compound, symmetry, case, functional, volume [Å³/atom], lab value
InAuCu₂Sn₈, I4/mmm, -, r²SCAN+rVV10, 24.6, -
Lu₂PdAg, P4/mmm, -, MACE-MPA-0 (machine-learned potential), 21.6, -
Mo₂Ru₂CN, Imm2, -, PET-OMAD-S (machine-learned potential), 11.7, -
ordered Mg₀.₅Cd₀.₂₅Zn₀.₂₅O, I-42m, -, AM05, 13.1, -
wurtzite AlN, P63mc, -0.5% uniaxial strain along [0001], PBEsol+D3(BJ), 10.3, unstrained AlN (P63mc): volume 10.43 Å³/atom (diffraction)
ordered Mg₀.₅Hg₀.₅S, P-4m2, -2% [100] uniaxial strain, revM06, 24.1, -
Sr₂Cu₃Sn, R-3m, -, DFT (PBEsol), 20.8, -
InAg₂Sb, R-3m, -, MS0, 21.7, -